## SrPtGe3 (I4mm)
r²SCAN results
density of states N(E) averaged over approximately E_F ± 0.2 eV: 0.319 states/eV per atom

## Y₂Zr₂Rh₃ (R3̄m), -1% biaxial strain in the (0001) plane
PBEsol results
volume: 20.6 A^3/atom

## C₈H₂₀Cu₂I₂N₄S₄ (P1̄), +1.5% biaxial strain in the (010) plane, other dimensions held
HSE06+D3 results
theoretical lowest direct bandgap: 3.309 eV

## Sn₂Pb₂GeSTe₄ (Imm2)
PBEsol results
remark: doubtful
average electron effective mass: 0.19 m_e

## BaEuIrZn₆ (P3m1), on the lattice of BaCaIrZn6
PBEsol results
theoretical band gap: 0.00 eV

## Ca₃In₃Si₂TaO₁₄ (P321)
SCAN+rVV10 results
remark: doubtful: it includes the strain energy of another functional's geometry
formation enthalpy: -2.82 eV per atom

## Sc₃Al₂Ga₂N₇ (R3m)
HLE16 results
harmonic mean of the directional hole effective masses: 0.680 m_e

## ZrTi₂V₆ (C2/m), on the lattice of ZrTi2Nb6
HSE06 results
density of states N(E) averaged over approximately E_F ± 0.2 eV: 0.798 states/eV per atom

## BiInO3 (P2/m)
PBEsol results
crystallographic density D_x: 6.600 g/cm^3
mean nearest-neighbour distance: 2.049 Å
unit-cell edge length a: 6.284 Å
b-axis length: 3.507 Å
length of lattice vector c: 8.616 Å
lattice angle β of the conventional cell: 99.83 °

## LaFe₇O₁₂ (Im3̄)
HSE06 results
magnetic moment: 0.65 μ_B/atom

## AgAuCu₃In (P3̄m1), P-3m1 order with 0% unlike pairs
r²SCAN results
crystallographic density D_x: 11.23 g/cm^3
mean nearest-neighbour distance: 2.648 Å
unit-cell edge length a: 4.393 Å
length of lattice vector c: 10.80 Å

## PdTeO₃ (P2₁/m)
r2SCAN+rVV10 results
harmonic mean of the directional hole effective masses: 1.522 m_e
median photon energy hν for optical transitions: 5.276 eV

## ZrSe3 (P21/m), +1.6% uniaxial strain along [001], other dimensions held
rev-vdW-DF2 results
strain energy: 0.721 meV atom⁻¹
σ (uniaxial, tension positive): 0.651 GPa

## Sc4FeCo (P4/mmm)
LDA results
remark: doubtful: it includes the strain energy of another functional's geometry
formation enthalpy: -0.23 eV per atom

## δ-GaSe, +1.2% uniaxial strain along [1-100]
r2SCAN+D3(BJ) results
volume: 24.6 A^3/atom
observed: unstrained GaSe (P63mc): volume = 24.41 Å³/atom (diffraction)

## CsDyS2 (R-3m)
PBEsol results
density of states N(E) averaged over approximately E_F ± 0.2 eV: 1.489 states/eV per atom
mean magnitude of the group velocity on the Fermi surface: 0.430 10⁵ m/s
spin polarization around the Fermi energy: -100 %
largest single-site spin moment (m_max): 4.820 μ_B